Computed values

1. Pb3GeO5 (P1): HSE06 calculated band gap 3.30 eV
2. KCl3 (P2/m), start: r²SCAN: GW (G0W0 from r2SCAN) calculated band gap 4.39 eV
3. CsNaGeF6 (P63mc): r2SCANh calculated band gap 8.32 eV
4. tetragonal Fe2KF6 (P4/mmm): r²SCAN calculated band gap 0.00 eV
5. cubic AlCoFeZr (F-43m): r²SCAN calculated band gap 0.00 eV
6. trigonal Mg2SrSb2 (P-3m1): HSE06 calculated band gap 1.51 eV
7. cubic Al2CoLi (Fm-3m): GGA-PBE calculated band gap 0.00 eV
8. monoclinic PdRb2Br4 (C2/m): HSE06 calculated band gap 2.83 eV
9. orthorhombic MgB2C2 (Pnnm): r²SCAN calculated band gap 1.58 eV
10. hexagonal YKS2 (P6_3/mmc): HSE06 calculated band gap 3.33 eV; vs measured: YKS2 (R-3m): optical gap 4.01 eV (at room temperature, from photoluminescence excitation spectra, on an Eu-doped single crystal)
11. orthorhombic ordered AuBr0.75Cl0.25 (Imm2): HSE06 calculated band gap 2.55 eV
12. rhombohedral PbPtLi2 (R3m): r²SCAN calculated band gap 0.00 eV